DFT results

r2SCAN-L predicts that Al2S3 (space group C2/m, #12) has an E − E(I41md) of 8.66 meV per atom.
GFN1-xTB (tight binding) predicts that Mo3S5Se (space group P3m1, #156) (remark: doubtful: it relaxed to a cell whose proportions differ from the given one's by over 8%) has a lowest q = 0 optical phonon frequency ν_opt (minus sign if imaginary) of 20.54 cm-1.
GGA-PBEsol gives Al3PAsSb (space group Cm) an incompressibility of 68 GPa.
CAM-B3LYP gives Sn3Mg3Se5Te (space group P3m1) a volume per atom of 33.4 Å3/atom.
HSE predicts that CaZnIn5 (space group P4/mmm, #123) (remark: doubtful: it includes the strain energy of another functional's geometry) has a formation energy per atom of -0.18 eV atom⁻¹.
GGA-PBEsol predicts that LaNbO4 (space group I41/a) has a formation energy per atom of -3.26 eV atom⁻¹.
DD-RSH-CAM predicts that CsNaLi4AsP (space group Pmm2, #25) has a calculated minimum direct band gap of 1.282 eV.
GGA-PBEsol predicts that CuHg2InTe4 (space group Cm) has a volume per atom of 31.9 Å3/atom.
GGA-PBEsol gives HfGa2 (space group Cmcm, #63) a near-Fermi-level density of states (DOS, window half-width ≈ 0.2 eV) of 0.528 states/eV per atom.
AFQMC gives CaMg2PAs (space group Cm, #8) an atomisation energy per atom of 3.403 eV atom⁻¹.
HSE gives GeSe2O6 (space group P21/c) (-0.5% biaxial strain in the (100) plane) a calculated minimum direct band gap of 5.875 eV. Measurements on unstrained GeSe2O6 (P21/c) find a band gap of 5.27 eV (powder, optical diffuse reflectance).
GGA-PBEsol predicts that Zr2MgIn (space group Pmmm, #47) has a lowest q = 0 optical phonon frequency ν_opt (minus sign if imaginary) of 114.6 cm-1, an EPC constant λ of 0.350 and a mean free path of electrons at 300 K of 6.396 nm.